DFT results

Formula, Symmetry, Case, Theory, Remark, Theoretical band gap [eV], measured
ZnAl₃, -, "(110) film, film thickness ~8 Å, {100}-oriented with respect to the parent cubic axes", rev-vdW-DF2, -, 0.0, -
rhombohedral RbLi₂BiCl₆(112̄0), "R3̄, rhombohedral", 6.6 Å thick layer, HSE06, "doubtful: the cells may differ in a second way, such as a distortion that only some of them made, so their differences needn't come from the stated change", 4.7, -
Rh₅Al, -, "(101) film, film thickness ~11 Å, {331}-oriented with respect to the parent cubic axes", HSEsol, -, 0.0, -
TiAg2Ga, P4/mmm, -, TM, -, 0.0, -
monoclinic Sc₆Se₂S₃(010), "C2/m, monoclinic", 5.5 Å thick layer, HSE06, -, 0.0, -
tetragonal BaZnSe₂(101), "P4₂/m, tetragonal", 12.8 Å thick layer, HSE03+SOC, -, 2.7, -
orthorhombic Mg₂Ag₃PdZn₂, "Fmmm, orthorhombic", -, SG4, -, 0.0, -
tetragonal Ti₄FeNi(110), "P4/mmm, tetragonal", 8.4 Å thick layer, r2SCAN+rVV10, -, 0.0, -
monoclinic Pd₅Se, "C2/m, monoclinic", -, HSE06, -, 0.0, -
rhombohedral PtAg₃, "R3̄m, rhombohedral", -, HSE06, -, 0.0, -
orthorhombic Nb₂VCr, "Cmmm, orthorhombic", -, HSE06, -, 0.0, -
BeGeN2, I-42d, -, PBEsol, -, 3.1, "BeGeN2 (Pmc21): band gap = 4.9 eV (powder, diffuse reflectance)"